Calculations on Ti₆TaZr (No. 38) with r²SCAN yield a volume of 18 Å³/atom.

Calculations on Al₄CdZnO₈ (No. 216) (at 8 GPa) with MS1 yield a volume of 10 Å³/atom.

With HSE06, we obtain for FrKNaSb (P-3m1) a volume of 44 Å³/atom.

Calculations on Sn₃TaSSe₇ (No. 156) with HSE06+D3(BJ) yield a volume of 23 Å³/atom.

Calculations on Mg5ZnSTe5 (P3m1) with PET-OMat-S+D3(BJ) (machine-learned potential) yield a volume of 30 Å³/atom.

Calculations on AgCo₂Sb₄ (No. 166) with HSE06 yield a volume of 20 Å³/atom.

With rev-vdW-DF2, we obtain for Hf₅Se₉Te (No. 156) (-2% biaxial strain in the (0001) plane) a volume of 24 Å³/atom.

With r²SCAN, we obtain for ZnSnPb₅Se₇ (No. 160) (+1% uniaxial strain along [0001]) a volume of 28 Å³/atom.

Calculations on TaNbAs2P2 (Pm) with GGA-PBEsol yield a volume of 17 Å³/atom.

With r²SCAN+rVV10, we obtain for mitrofanovite Pt₃Te₄ a volume of 24 Å³/atom. When it is measured, the volume is 23.21 Å³/atom (diffraction).

Calculations on Pb₂SeTe (No. 227) with r²SCAN yield a volume of 32 Å³/atom.

Calculations on Se (No. 136) (at 4 GPa) with r²SCAN+D3(BJ) yield a volume of 23 Å³/atom. Experimentally, Se (P21/c) at ambient pressure has a volume of 30.28 Å³/atom (diffraction).